compound & symmetry & case & theory & remark & result & lab value \\
\hline
wurtzite BeO & P63mc & P substituting for O, 2.78% P & DFT (r2SCAN) & - & lattice constant a 2.716 Å; lattice constant c 4.425 Å; mean distance from the doped site to its 4 nearest neighbours 1.971 Å; change in volume per atom 3.164 % & - \\
Ag$_{2}$SiTe$_{3}$ & Cmc2$_{1}$, No. 36 & (010)-oriented surface, 3.8 Å film & hybrid DFT (HSE06) & - & surface energy 0.17 J/m2 & - \\
HfNb2Ti3C6 & C2/m & B substituting for C (site 2 of 2), 1 in 18 & DFT (r2SCAN) & - & density of states within about 0.4 eV of the Fermi level 0.250 states/eV per atom & - \\
alpha-PbO2-type TiO$_{2}$ & - & - & hybrid DFT (HSE06) & - & calculated band gap 4.22 eV & TiO2 (Pbcn): band gap 3.18 eV (powder, nanostructure, valence-loss EELS and UV-VIS diffuse reflectance) \\
Ga$_{2}$Al$_{2}$AsSb$_{3}$ & Cm, No. 8 & neutral antisite As on the Sb sublattice (site 5 of 6), 48-atom cell, from the pure elements & DFT (r2SCAN) & - & formation energy -0.39 eV & - \\
L12 TiNi$_{3}$ & - & - & PBEsol+DMFT & - & largest lasting moment of a d shell in the paramagnet 0.093 μB; largest instantaneous moment of a d shell 1.613 μB; mass enhancement of the quasiparticles 1.196 & - \\
BaMoW$_{2}$Se$_{3}$ & P2$_{1}$/m, No. 11 & - & optPBE-vdW & - & formation energy -0.70 eV/atom & - \\
Ga$_{2}$SnBi$_{2}$ & I4/mmm, No. 139 & - & hybrid DFT (HSE06) & - & density of states within about 0.2 eV of the Fermi level 0.387 states/eV per atom & - \\
TlCu$_{2}$InCl$_{6}$ & R$\bar{3}$, No. 148 & neutral antisite Cl on the In sublattice, 40-atom cell & DFT (PBEsol) & doubtful: the moment doesn't fit the electron count, so bands are partly filled on this k-mesh & net spin moment of the cell 0.999 μB; largest spin moment on one atom 0.196 μB & - \\
Mn$_{3}$Si$_{4}$ & I4/mmm, No. 139 & substitutional Ge on the Si site (next to 8 Mn and 6 Si), 1 in 20 & DFT (r2SCAN) & doubtful: the cells may be in different spin or electronic states, so their differences needn't come from the stated change & density of states within about 0.4 eV of the Fermi level 0.341 states/eV per atom; spin polarisation near the Fermi level -45.98 %; net spin moment of the cell 4.042 μB; largest spin moment on one atom 1.225 μB & - \\
B2 VRu & - & (110)-oriented surface, 16.8 Å film & hybrid DFT (HSE06) & - & density of states within about 0.2 eV of the Fermi level 0.981 states/eV per atom & - \\
Sc$_{3}$Ir$_{2}$Ni & P$\bar{3}$m1, No. 164 & substitutional Pd on the Ir site (site 2 of 3), 1 in 12 & r2SCAN+rVV10 & - & density of states within about 0.4 eV of the Fermi level 0.483 states/eV per atom & - \\